Simulation summary

With HISS, we obtain for the (110) facet of MgNbCo2 (Fm-3m, cubic) (8.4 Å thin film) a computed band-gap energy of 0.0 eV.
With vdW-DF3-opt1, we obtain for iridium diboride (Pmmn, orthorhombic) a computed band-gap energy of 0.0 eV.
Calculations on the (110) facet of full-Heusler TiRu2Si (18.9 Å thin film) with hybrid DFT (HSE06) yield a computed band-gap energy of 0.0 eV. Measurements on bulk TiRu2Si (Fm-3m) find a band gap of 0.24 eV (polycrystal).
Calculations on a film with its surfaces parallel to the (110) planes of BaSr2Zn (slab thickness of about 8 Å, indexed in the ordered cell, Ba atoms nearest the surface replaced with K) with optB88-vdW yield a computed band-gap energy of 0.0 eV.
Calculations on Cu2ZnBr4 (I-42m, tetragonal) with DFT (r2SCAN) yield a computed band-gap energy of 1.6 eV.
Calculations on the (010) facet of InGa3N3As (Cm, monoclinic) (8.7 Å thin film) with hybrid DFT (HSE06) yield a computed band-gap energy of 1.1 eV.
With HSE12, we obtain for the (010) facet of Ca2CrNbO6 (P21/c, monoclinic) (8.2 Å thin film) (remark: not the ground state) a computed band-gap energy of 3.6 eV.
Calculations on the (010) surface of Pb2CdSSe2 (Imm2) (8.9 Å film) with hybrid DFT (HSE06) yield a computed band-gap energy of 1.4 eV.
With hybrid DFT (HSE06), we obtain for the (110) facet of Mg4RhNi (P4/mmm, tetragonal) (6.6 Å thin film) a computed band-gap energy of 0.0 eV.
Calculations on the (110) facet of AuAg5 (P4/mmm, tetragonal) (4.1 Å thin film) with hybrid DFT (HSE06) yield a computed band-gap energy of 0.0 eV.
Calculations on Pd7Sn4Pb4 (Pm, monoclinic) with DFT-LDA yield a computed band-gap energy of 0.0 eV.
With hybrid DFT (HSE06), we obtain for Ga3AlPAs3 (Pmm2, orthorhombic) a computed band-gap energy of 1.9 eV.
With hybrid DFT (HSE06), we obtain for the (10-10) facet of MnHfSb2 (P-3m1, trigonal) (3.4 Å thin film) a computed band-gap energy of 0.0 eV.
With hybrid DFT (HSE06), we obtain for the (101) surface of ScTi4Rh5 (P4/mmm) (11.7 Å film) a computed band-gap energy of 0.0 eV.
With DFT (PBEsol), we obtain for a film with its surfaces parallel to the (100) planes of TiIrAl2 (about 8 Å thick, with germanium in place of the outermost aluminum) a computed band-gap energy of 0.0 eV.
Calculations on the (010) facet of Ca2N2S (C2/c, monoclinic) (5.8 Å thin film) with TM yield a computed band-gap energy of 0.0 eV.